Computed values

DFT (PBEsol) gives B1 calcium selenide (001) (11.8 Å thick film) a γ_surf of 0.43 J m⁻².
r2SCAN+rVV10 predicts that In₃PAs₂ (112̄0) [P3m1] (8.5 Å thick film) has an EA of 3.94 eV.
PET-OMat-S (machine-learned potential) gives pyrite-type silicon diphosphide (001) [Pa3̄] (11.4 Å thick film) a γ_surf of 0.49 J m⁻².
DFT (PBE) predicts that a Bi substitutional on Hf in hafnium silicate [I4₁/amd] (site fraction 1/6) has a cell length a of 6.679 Å, a c-axis length of 6.054 Å, a ⟨dNN⟩ (dopant site, 8-fold coordination) of 2.312 Å and a volume change per atom of 2.560 %.
r2SCAN+D3(BJ) predicts that a sheet of GeSSe [P3m1] (1 layer) has an E_f of -0.19 eV per atom.
r2SCAN+D3(BJ) predicts that a neutral Mg monovacancy in ordered Mg₀.₅Zn₀.₅O [R3̄m] (32-atom simulation cell, with respect to the elemental phases) (remark: doubtful: it includes the strain energy of another functional's geometry) has an energy of formation of 8.47 eV.
rev-vdW-DF2 predicts that a sheet of ScSbSe₂Te [R3m] (1L nanosheet) (remark: doubtful) has an EA of 5.02 eV.
HSE06 hybrid DFT gives ordered Cd₀.₅Zn₀.₅Se (010) [Cm] (10.3 Å thick film) a calculated band gap Eg of 2.62 eV. Measurements on bulk Cd0.5Zn0.5Se (alloy, F-43m) find a band gap of 2.1 eV (experimental value quoted from Adachi's 2009 compilation).
r2SCAN meta-GGA predicts that a Li substitutional on Hg in ordered Cd₀.₅Hg₀.₅Te [R3m] (site fraction 1/7) (remark: doubtful) has an energy of substitution of -1.01 eV.
r2SCAN meta-GGA gives GaIn₂AlAs₃P [Cm] an average distance d_avg from As to the 4 nearest atoms of 2.543 Å and an average distance d_avg from P to the 4 nearest atoms of 2.485 Å.
PET-OMAD-S+D3(BJ) (machine-learned potential) gives a neutral S-on-Sn antisite (next to 1 S and 5 Se) in Sn4Se5S3 [Cm] (24-atom cell, from the pure elements) an energy of formation of 1.81 eV.
PET-OMAD-S (machine-learned potential) gives GaInNAs [P3m1] an E_f of -0.11 eV per atom.